Task: estimate the PBE result for HfNiSi4 [Amm2] (at 4 GPa).
Answer: mean atomic volume 14.1 Å^3/atom

Q: What does PET-OMat-S (machine-learned potential) give for Mn3Zn2In [P4/mmm]?
A: The mean atomic volume is 14.9 Å^3/atom.

Task: estimate the PBE result for PbGeSiO6 [P2].
Answer: mean atomic volume 18.2 Å^3/atom

Q: What does PBEsol give for γ-WO3 (+2% biaxial strain in the (001) plane)?
A: The mean atomic volume is 13.9 Å^3/atom.
Experiment gives unstrained WO3 (P21/c) a volume of 13.22 Å³/atom (diffraction).

Q: What does PBEsol+D3 give for InGa3Se4 [P3m1] (-1% biaxial strain in the (0001) plane)?
A: The mean atomic volume is 24.3 Å^3/atom.

Task: estimate the LDA result for ZrMoC2 [R-3m].
Answer: mean atomic volume 11.1 Å^3/atom

Task: estimate the rev-vdW-DF2 result for ScBN2 [P3m1].
Answer: mean atomic volume 9.3 Å^3/atom

Task: estimate the PET-OMAD-S (machine-learned potential) result for TaMoN2 [P3m1].
Answer: mean atomic volume 10.2 Å^3/atom

Q: What does PBE+D3 give for B4SbAs3 [P-43m]?
A: The mean atomic volume is 14.9 Å^3/atom.

Task: estimate the PET-OMat-S (machine-learned potential) result for LiPtInPb [F-43m].
Answer: mean atomic volume 20.0 Å^3/atom

Q: What does PBEsol give for ordered Sn0.75Ge0.25O2 [P2] (+2% uniaxial strain along [010])?
A: The mean atomic volume is 11.3 Å^3/atom.

Task: estimate the PET-MAD-S 1.6 (machine-learned potential) result for Pd8PI [P-4] (-1% uniaxial strain along [110]).
Answer: mean atomic volume 16.3 Å^3/atom

Task: estimate the PET-OMat-S (machine-learned potential) result for FeCo2NiB4 [Pm].
Answer: mean atomic volume 7.8 Å^3/atom

Task: estimate the PET-OMAD-S (machine-learned potential) result for Cd2ZnN2 [I4/mmm] (+0.75% uniaxial strain along [110]).
Answer: mean atomic volume 14.4 Å^3/atom

Task: estimate the PW91 result for Mo3Te [Fm-3m].
Answer: mean atomic volume 17.0 Å^3/atom

Task: estimate the PBEsol result for W4MoCAs4 [P3m1] (-0.75% biaxial strain in the (11-20) plane).
Answer: mean atomic volume 14.5 Å^3/atom

Q: What does r2SCAN give for Co4NiSi10 [C2/m]?
A: The mean atomic volume is 12.6 Å^3/atom.

Task: estimate the PBEsol result for Sr2GaSbO6 [P4/mbm].
Answer: mean atomic volume 12.3 Å^3/atom

Q: What does PBE give for ordered Ga0.5Al0.5As0.5Sb0.5 [R3m]?
A: The mean atomic volume is 26.7 Å^3/atom.

Task: estimate the SevenNet-0 (machine-learned potential) result for ordered Ge0.5Si0.5O2 [I-4].
Answer: mean atomic volume 16.1 Å^3/atom

Q: What does PBE give for ordered In0.2Ga0.8P [R3m] (at 1 GPa)?
A: The mean atomic volume is 21.8 Å^3/atom.

Task: estimate the revTPSS result for PbGe [F-43m].
Answer: mean atomic volume 32.3 Å^3/atom

Q: What does LDA give for D022 TiAl3 [I4/mmm]?
A: The mean atomic volume is 15.2 Å^3/atom.

Q: What does LDA give for GeSiCSn [R3m]?
A: The mean atomic volume is 16.9 Å^3/atom.

Task: estimate the PET-OMat-S (machine-learned potential) result for Cr2Te3 [R-3].
Answer: mean atomic volume 25.3 Å^3/atom
Experimentally, Cr2Te3 (P-31c) has a volume of 24.27 Å³/atom (diffraction).

Q: What does PBE give for LuNiGe [Pnma]?
A: The mean atomic volume is 16.9 Å^3/atom.

Q: What does PBE give for CuCr2S4 [C2/m] (remark: not the ground state)?
A: The mean atomic volume is 15.4 Å^3/atom.
Measurements on CuCr2S4 (Fd-3m) find a volume of 16.86 Å³/atom (diffraction).

Task: estimate the PBE result for TiSiC2 [P63mc].
Answer: mean atomic volume 11.8 Å^3/atom

Task: estimate the PET-MAD-S 1.6 (machine-learned potential) result for La2VMoN4 [P-6m2].
Answer: mean atomic volume 12.5 Å^3/atom

Q: What does PBEsol give for HfTi2VSe8 [P2/m]?
A: The mean atomic volume is 21.0 Å^3/atom.

Q: What does r2SCAN give for ordered Zr0.75Ti0.25O2 [P-43m]?
A: The mean atomic volume is 10.9 Å^3/atom.

Task: estimate the PBE+D4 result for In2BAlN4 [I-4] (+1% biaxial strain in the (001) plane).
Answer: mean atomic volume 11.3 Å^3/atom